monoclinic Ho3Er2Se6 (space group C2/m, No. 12) / r2SCAN+rVV10 / volume per atom 24.4 Å³ per atom
trigonal Hf5Ta2W2C9 (space group P-3m1, No. 164) / DFT-r2SCAN / volume per atom 11.6 Å³ per atom
orthorhombic Bi4Se3S3 (space group Pmc21, No. 26) / r2SCAN+rVV10 / volume per atom 26.6 Å³ per atom
monoclinic Ti15TeO32 (space group Cm, No. 8) / r2SCANh / volume per atom 10.5 Å³ per atom
tetragonal CsLiPt8Cd2In13 (space group P-4m2, No. 115) / r2SCAN+rVV10 / volume per atom 21.8 Å³ per atom
La5LuYSc3Al5SiO23N (space group C2) / DFT-HSE06 / volume per atom 12.7 Å³ per atom
UBC (space group Cmcm) / DFT-PBEsol / volume per atom 11.5 Å³ per atom
rhombohedral K3CuTe2 (space group R-3c, No. 167) / r2SCAN+rVV10 / volume per atom 39.7 Å³ per atom
monoclinic Hf2O(AsO4)2 (space group C2/m, No. 12) / DFT-r2SCAN / volume per atom 14.0 Å³ per atom
HgPt35S36 (space group Pmmm) / r2SCANh / volume per atom 18.8 Å³ per atom
alpha-nickel sulphide / DFT-r2SCAN / volume per atom 14.1 Å³ per atom; vs expt.: volume 13.60 Å³/atom (diffraction)
trigonal Al7Si16BC16N8 (space group P3m1, No. 156) / DFT-HSE06 / volume per atom 10.1 Å³ per atom